DFT results

When AgBiP2Se6 [R-3] is calculated with HSE06 hybrid DFT, the cell volume per atom is 28.6 Å3/atom. When AgBiP2Se6 (R-3) is measured, the volume is 25.30 Å³/atom (293 K, diffraction). We ran r²SCAN+rVV10 on CsLu$_{7}$Se$_{11}$ [Cmce] and found that its theoretical band gap E$_{g}$ is 1.77 eV.